DFT results

According to r2SCAN+rVV10, tetragonal ordered Cs0.2Li0.8I0.6Cl0.4 (P-4m2) has a volume of 28.2 Å³ per atom. At the r2SCAN+U level, orthorhombic Fe2B3O7(OH) (Fmm2) shows a volume of 7.8 Å³ per atom. According to HSE06 hybrid DFT, chalcopyrite AgAlSe2 (I-42d) has a volume of 24.8 Å³ per atom. In experiments on it, the volume is 23.83 Å³/atom (diffraction). According to r2SCAN meta-GGA, orthorhombic Ca13Ni2Zn3 (Immm) has a volume of 31.9 Å³ per atom. According to r2SCAN meta-GGA, TiMnGe (P-62m) has a volume of 15.2 Å³ per atom. At the r2SCAN meta-GGA level, tetragonal LaYV2O8 (I-4m2) shows a volume of 14.2 Å³ per atom. According to GGA-PBE, hexagonal La3Mg4Ag2 (P-62m) has a volume of 27.4 Å³ per atom. According to r2SCAN+rVV10, monoclinic ZnAl2S4 (Pc) has a volume of 20.7 Å³ per atom. Experimentally, ZnAl2S4 (Fd-3m) has a volume of 17.88 Å³/atom (diffraction).